Ga7Cu5Mg in Imm2, orthorhombic / r2SCAN meta-GGA (remark: metallic, and in good metals electrons carry most of the heat) / ratio of bulk modulus to shear modulus 2.44 / longitudinal sound velocity vL 4.62 km/s / transverse wave speed cT 2.38 km/s / mean sound speed 2.66 km/s / Debye characteristic temperature 325 K / glass limit of κ_lat 0.88 W/m·K
MnAg4Te4 in I-42m, tetragonal / r2SCAN+rVV10 (remark: metallic, and in good metals electrons carry most of the heat) / ratio of bulk modulus to shear modulus 5.94 / longitudinal sound velocity vL 2.91 km/s / transverse wave speed cT 1.08 km/s / mean sound speed 1.23 km/s / Debye characteristic temperature 120 K / glass limit of κ_lat 0.30 W/m·K
palladium(II) disulfate in P21/c, monoclinic / r2SCAN meta-GGA / ratio of bulk modulus to shear modulus 1.48 / longitudinal sound velocity vL 4.02 km/s / transverse wave speed cT 2.40 km/s / mean sound speed 2.66 km/s / Debye characteristic temperature 335 K / glass limit of κ_lat 0.88 W/m·K
NiPdTe6 in R-3 / r2SCAN+rVV10 (remark: metallic, and in good metals electrons carry most of the heat) / ratio of bulk modulus to shear modulus 2.81 / longitudinal sound velocity vL 3.64 km/s / transverse wave speed cT 1.79 km/s / mean sound speed 2.01 km/s / Debye characteristic temperature 206 K / glass limit of κ_lat 0.47 W/m·K
NiMnSrGe2 in I-4m2, tetragonal / r2SCAN meta-GGA (remark: metallic, and in good metals electrons carry most of the heat) / ratio of bulk modulus to shear modulus 1.61 / longitudinal sound velocity vL 4.66 km/s / transverse wave speed cT 2.72 km/s / mean sound speed 3.01 km/s / Debye characteristic temperature 337 K / glass limit of κ_lat 0.79 W/m·K
Y3RhPd2In2Sn in Amm2 / r2SCAN meta-GGA (remark: metallic, and in good metals electrons carry most of the heat) / ratio of bulk modulus to shear modulus 2.83 / longitudinal sound velocity vL 4.30 km/s / transverse wave speed cT 2.11 km/s / mean sound speed 2.37 km/s / Debye characteristic temperature 254 K / glass limit of κ_lat 0.61 W/m·K
Zn8Ir3 in C2/m, monoclinic / r2SCAN meta-GGA (remark: metallic, and in good metals electrons carry most of the heat) / ratio of bulk modulus to shear modulus 2.57 / longitudinal sound velocity vL 4.43 km/s / transverse wave speed cT 2.24 km/s / mean sound speed 2.51 km/s / Debye characteristic temperature 313 K / glass limit of κ_lat 0.87 W/m·K
RhTe in P21/c / r2SCAN meta-GGA (remark: metallic, and in good metals electrons carry most of the heat) / ratio of bulk modulus to shear modulus 2.08 / longitudinal sound velocity vL 4.38 km/s / transverse wave speed cT 2.37 km/s / mean sound speed 2.65 km/s / Debye characteristic temperature 288 K / glass limit of κ_lat 0.68 W/m·K
AuIr2Mg3Y3 in P-62m, hexagonal / r2SCAN meta-GGA (remark: metallic, and in good metals electrons carry most of the heat) / ratio of bulk modulus to shear modulus 2.76 / longitudinal sound velocity vL 4.11 km/s / transverse wave speed cT 2.03 km/s / mean sound speed 2.28 km/s / Debye characteristic temperature 246 K / glass limit of κ_lat 0.60 W/m·K
Nd2BaS4 in Pnma, orthorhombic / r2SCAN+rVV10 / ratio of bulk modulus to shear modulus 1.67 / longitudinal sound velocity vL 4.11 km/s / transverse wave speed cT 2.37 km/s / mean sound speed 2.64 km/s / Debye characteristic temperature 262 K / glass limit of κ_lat 0.55 W/m·K
AuLa2As in Cmcm, orthorhombic / r2SCAN+rVV10 (remark: metallic, and in good metals electrons carry most of the heat) / ratio of bulk modulus to shear modulus 2.78 / longitudinal sound velocity vL 3.55 km/s / transverse wave speed cT 1.75 km/s / mean sound speed 1.97 km/s / Debye characteristic temperature 191 K / glass limit of κ_lat 0.42 W/m·K
PdCoTi4 in P4/mmm, tetragonal / r2SCAN meta-GGA (remark: metallic, and in good metals electrons carry most of the heat) / ratio of bulk modulus to shear modulus 2.17 / longitudinal sound velocity vL 6.02 km/s / transverse wave speed cT 3.22 km/s / mean sound speed 3.59 km/s / Debye characteristic temperature 432 K / glass limit of κ_lat 1.1 W/m·K
MgGaAlO4 in P4122 / r2SCAN meta-GGA / ratio of bulk modulus to shear modulus 1.78 / longitudinal sound velocity vL 8.90 km/s / transverse wave speed cT 5.05 km/s / mean sound speed 5.61 km/s / Debye characteristic temperature 783 K / glass limit of κ_lat 2.3 W/m·K
neptunium sesquicarbide in I-43d, cubic / r2SCAN meta-GGA (remark: metallic, and in good metals electrons carry most of the heat) / ratio of bulk modulus to shear modulus 1.35 / longitudinal sound velocity vL 4.34 km/s / transverse wave speed cT 2.65 km/s / mean sound speed 2.93 km/s / Debye characteristic temperature 362 K / glass limit of κ_lat 0.93 W/m·K
FeMnV2 in P4/mmm, tetragonal / r2SCAN meta-GGA (remark: metallic, and in good metals electrons carry most of the heat) / ratio of bulk modulus to shear modulus 1.16 / longitudinal sound velocity vL 5.99 km/s / transverse wave speed cT 3.80 km/s / mean sound speed 4.18 km/s / Debye characteristic temperature 525 K / glass limit of κ_lat 1.3 W/m·K
Pd2RhCr in P4/mmm, tetragonal / r2SCAN meta-GGA (remark: metallic, and in good metals electrons carry most of the heat) / ratio of bulk modulus to shear modulus 2.27 / longitudinal sound velocity vL 5.31 km/s / transverse wave speed cT 2.80 km/s / mean sound speed 3.13 km/s / Debye characteristic temperature 384 K / glass limit of κ_lat 1.0 W/m·K
YAu2S4O16 in C2/m, monoclinic / r2SCAN meta-GGA / ratio of bulk modulus to shear modulus 1.67 / longitudinal sound velocity vL 4.25 km/s / transverse wave speed cT 2.46 km/s / mean sound speed 2.73 km/s / Debye characteristic temperature 338 K / glass limit of κ_lat 0.88 W/m·K
KSnC2O4F in P21/c, monoclinic / r2SCAN+rVV10 / ratio of bulk modulus to shear modulus 1.77 / longitudinal sound velocity vL 3.27 km/s / transverse wave speed cT 1.86 km/s / mean sound speed 2.07 km/s / Debye characteristic temperature 253 K / glass limit of κ_lat 0.66 W/m·K
PdTaTe5 in Cmcm, orthorhombic / r2SCAN+rVV10 (remark: metallic, and in good metals electrons carry most of the heat) / ratio of bulk modulus to shear modulus 1.98 / longitudinal sound velocity vL 2.72 km/s / transverse wave speed cT 1.50 km/s / mean sound speed 1.67 km/s / Debye characteristic temperature 163 K / glass limit of κ_lat 0.34 W/m·K; vs observed: Debye temperature 161.4 K (layered orthorhombic, calorimetric, specific heat)
ErCoSi in Pnma / r2SCAN meta-GGA (remark: metallic, and in good metals electrons carry most of the heat) / ratio of bulk modulus to shear modulus 1.60 / longitudinal sound velocity vL 4.78 km/s / transverse wave speed cT 2.79 km/s / mean sound speed 3.09 km/s / Debye characteristic temperature 364 K / glass limit of κ_lat 0.90 W/m·K
PdFe2Sr3O9 in P-3m1, trigonal / r2SCAN+U (remark: metallic, and in good metals electrons carry most of the heat) / ratio of bulk modulus to shear modulus 1.83 / longitudinal sound velocity vL 6.80 km/s / transverse wave speed cT 3.82 km/s / mean sound speed 4.25 km/s / Debye characteristic temperature 558 K / glass limit of κ_lat 1.6 W/m·K
CrNb2S6 in C2/m / r2SCAN+rVV10 (remark: metallic, and in good metals electrons carry most of the heat) / ratio of bulk modulus to shear modulus 1.78 / longitudinal sound velocity vL 4.20 km/s / transverse wave speed cT 2.38 km/s / mean sound speed 2.65 km/s / Debye characteristic temperature 291 K / glass limit of κ_lat 0.68 W/m·K
Zn9Cu3Ti in C2/m, monoclinic / r2SCAN meta-GGA (remark: metallic, and in good metals electrons carry most of the heat) / ratio of bulk modulus to shear modulus 2.00 / longitudinal sound velocity vL 4.89 km/s / transverse wave speed cT 2.68 km/s / mean sound speed 2.99 km/s / Debye characteristic temperature 372 K / glass limit of κ_lat 1.0 W/m·K
SnGa3Ag4Sr2 in P-4m2, tetragonal / r2SCAN meta-GGA (remark: metallic, and in good metals electrons carry most of the heat) / ratio of bulk modulus to shear modulus 2.70 / longitudinal sound velocity vL 3.64 km/s / transverse wave speed cT 1.81 km/s / mean sound speed 2.04 km/s / Debye characteristic temperature 214 K / glass limit of κ_lat 0.50 W/m·K
C15H8ClFO2 in P-1 / r2SCAN+rVV10 / ratio of bulk modulus to shear modulus 2.91 / longitudinal sound velocity vL 3.47 km/s / transverse wave speed cT 1.68 km/s / mean sound speed 1.89 km/s / Debye characteristic temperature 258 K / glass limit of κ_lat 0.80 W/m·K
HgYCsSe3 in Cmcm, orthorhombic / r2SCAN+rVV10 / ratio of bulk modulus to shear modulus 1.55 / longitudinal sound velocity vL 2.97 km/s / transverse wave speed cT 1.75 km/s / mean sound speed 1.94 km/s / Debye characteristic temperature 184 K / glass limit of κ_lat 0.37 W/m·K
In6AuBa in P4/mmm, tetragonal / r2SCAN meta-GGA (remark: metallic, and in good metals electrons carry most of the heat) / ratio of bulk modulus to shear modulus 2.39 / longitudinal sound velocity vL 3.15 km/s / transverse wave speed cT 1.63 km/s / mean sound speed 1.82 km/s / Debye characteristic temperature 180 K / glass limit of κ_lat 0.39 W/m·K
YO2 in P-1, triclinic / r2SCAN meta-GGA / ratio of bulk modulus to shear modulus 2.28 / longitudinal sound velocity vL 6.52 km/s / transverse wave speed cT 3.43 km/s / mean sound speed 3.83 km/s / Debye characteristic temperature 479 K / glass limit of κ_lat 1.3 W/m·K
C16H8Cl3Cu2N4S4Se4 in P-1, triclinic / r2SCAN+rVV10 (remark: metallic, and in good metals electrons carry most of the heat) / ratio of bulk modulus to shear modulus 2.54 / longitudinal sound velocity vL 3.22 km/s / transverse wave speed cT 1.63 km/s / mean sound speed 1.83 km/s / Debye characteristic temperature 225 K / glass limit of κ_lat 0.61 W/m·K
Ga5CuMg4 in I4, tetragonal / r2SCAN meta-GGA (remark: metallic, and in good metals electrons carry most of the heat) / ratio of bulk modulus to shear modulus 2.67 / longitudinal sound velocity vL 4.28 km/s / transverse wave speed cT 2.14 km/s / mean sound speed 2.40 km/s / Debye characteristic temperature 267 K / glass limit of κ_lat 0.67 W/m·K
FeSn3 in I41/acd / r2SCAN meta-GGA (remark: metallic, and in good metals electrons carry most of the heat) / ratio of bulk modulus to shear modulus 1.66 / longitudinal sound velocity vL 3.74 km/s / transverse wave speed cT 2.16 km/s / mean sound speed 2.40 km/s / Debye characteristic temperature 252 K / glass limit of κ_lat 0.56 W/m·K
EuAt2 in P-3m1, trigonal / r2SCAN+rVV10 / ratio of bulk modulus to shear modulus 1.82 / longitudinal sound velocity vL 1.80 km/s / transverse wave speed cT 1.02 km/s / mean sound speed 1.13 km/s / Debye characteristic temperature 94 K / glass limit of κ_lat 0.17 W/m·K